Calculated properties

- triclinic AgZnVS<sub>3</sub>O in P1: r²SCAN CBM effective mass 0.71 m_e
- rhombohedral aluminum monotelluride (AlTe) in R3m, at 3 GPa: HSE06+D3(BJ) theoretical energy band gap 1.0 eV
- Si3Ge7 in R3m, +2% biaxial strain in the (0001) plane: Tersoff (force field) lowest ω<sub>opt</sub>(Γ) (< 0 if imaginary) 62.30 1/cm
- trigonal Ta<sub>7</sub>WN<sub>8</sub> in P-3m1: MACE-MPA-0 (machine-learned potential) E<sub>form</sub> -0.9 eV atom⁻¹
- trigonal selenium: rVV10 average volume per atom 27 Å³ per atom [measured: volume = 27.10 Å³/atom (diffraction)]
- cubic NaCdIrH<sub>6</sub> in F-43m: BLYP+D3(BJ)+SOC E<sub>form</sub> -0.2 eV atom⁻¹
- monoclinic Ga<sub>2</sub>Te<sub>2</sub>S<sub>3</sub> in C2/m: rVV10 (remark: doubtful: the cell and its end members may not have kept one structure) enthalpy of mixing ΔH<sub>mix</sub> from the C2/m end members Ga<sub>2</sub>Te<sub>5</sub> and Ga<sub>2</sub>S<sub>5</sub> -9.883 meV atom⁻¹
- monoclinic C<sub>3</sub>FN in P2<sub>1</sub>/m: rVV10 (remark: without LO-TO splitting) maximum zone-center phonon frequency (no LO-TO splitting) 2374 1/cm
- YRuSi in P4/nmm, on the lattice of YFeSi: vdW-DF-cx electronic density of states near the Fermi level (within about 0.2 eV) 0.761 states/eV per atom
- zincblende silicon carbide: GGA-PBEsol Tr(κ<sub>L</sub>)/3 at room temperature 466.9 W m-1 K-1, Tr(κ<sub>L</sub>)/3 at room temperature with zero isotopic mass variance 546.2 W m-1 K-1 [measured: thermal conductivity = 4.9 W/(cm K) (β)]
- tetragonal ordered Zr<sub>0.5</sub>Ti<sub>0.5</sub>PtSi in P-4m2: GGA-PBEsol Debye temperature from elastic wave velocities 354.2 K
- InGaBP3 in Imm2: HSE theoretical energy band gap 1.2 eV
- trigonal NiPtSb<sub>2</sub> in P-3m1: HSE bulk modulus 132 GPa
- monoclinic Cu<sub>3</sub>AuAg<sub>8</sub> in C2/m: SOGGA electronic density of states near the Fermi level (within about 0.4 eV) 0.259 states/eV per atom
- NbS2F2 in P-1, at 1 GPa: rVV10 lowest ω<sub>opt</sub>(Γ) (< 0 if imaginary) 118.8 1/cm
- c-boron arsenide, +1.5% uniaxial strain along [001]: GFN1-xTB (tight binding) E<sub>strain</sub> 2.276 meV atom⁻¹, uniaxial normal stress (compression negative) 3.724 GPa
- Ga4Se2Te3S in P1: GGA-PBEsol (remark: doubtful) ε(0) 13
- monoclinic Hg<sub>3</sub>S<sub>2</sub>Se in C2/c: GGA-PBEsol (remark: without LO-TO splitting) maximum zone-center phonon frequency (no LO-TO splitting) 338 1/cm
- tetragonal ordered Mg<sub>0.5</sub>Hg<sub>0.5</sub>F<sub>2</sub> in P4/mmm: HSE calculated density 6.803 g/cc, nearest-neighbor distance averaged over all atoms 2.231 Å, lattice parameter a 3.678 Å, length of lattice vector c 5.430 Å, average of the 8 shortest interatomic distances from the Mg site 2.202 Å
- cubic LiMgIrSn in F-43m: PET-OMAD-S (machine-learned potential) average volume per atom 16 Å³ per atom
- hexagonal ZrPt<sub>3</sub>Si<sub>2</sub> in P6/mmm: BEEF-vdW electronic density of states near the Fermi level (within about 0.2 eV) 0.856 states/eV per atom
- orthorhombic potassium aluminate (KAlO<sub>2</sub>) in Pna2<sub>1</sub>: LDA E<sub>form</sub> -2.8 eV atom⁻¹ [measured: KAlO2 (Pbca): formation enthalpy = -1141 kJ/mol (298 K)]
- monoclinic Ag<sub>2</sub>HgGeS<sub>3</sub>Te in Cm: GGA-PBEsol (remark: without LO-TO splitting) maximum zone-center phonon frequency (no LO-TO splitting) 359 1/cm
- ZrF4 in Fdd2: HSE theoretical energy band gap 8.3 eV
- rhombohedral ordered PtCdS<sub>0.5</sub>Se<sub>1.5</sub> in R3m: optB88-vdW electronic density of states near the Fermi level (within about 0.2 eV) 0.394 states/eV per atom
- rhombohedral CaPtBr<sub>6</sub> in R-3: HSE theoretical energy band gap 2.4 eV
- tetragonal ordered MgSn<sub>0.5</sub>Ge<sub>0.5</sub>N<sub>2</sub> in I-4: GGA-PBEsol (remark: without LO-TO splitting) maximum zone-center phonon frequency (no LO-TO splitting) 692 1/cm
- monoclinic Ga<sub>2</sub>Al<sub>4</sub>N<sub>3</sub>As<sub>3</sub> in Cm: PET-MAD-S 1.6 (machine-learned potential) average volume per atom 16 Å³ per atom
- Mg2MnHf3Ir6 in Immm: LDA electronic density of states near the Fermi level (within about 0.4 eV) 0.355 states/eV per atom, spin polarization near E<sub>F</sub> -6.45 %, max. atomic spin moment m<sub>s</sub> 3.715 μB
- rhombohedral As<sub>2</sub>SSe<sub>2</sub> in R-3m, -3% biaxial strain in the (0001) plane: LDA E<sub>strain</sub> 17.54 meV atom⁻¹, mean in-plane stress σ<sub>∥</sub> (positive = tensile) -4.681 GPa
- tetragonal PdNiCuSn in I-4m2: GGA-PBEsol lattice parameter a 3.893 Å, length of lattice vector c 7.374 Å, calculated density 10.32 g/cc, nearest-neighbor distance averaged over all atoms 2.681 Å
- Zr2SnS5Se in P3m1: HSE12s theoretical direct gap E<sub>g</sub>,dir 1.895 eV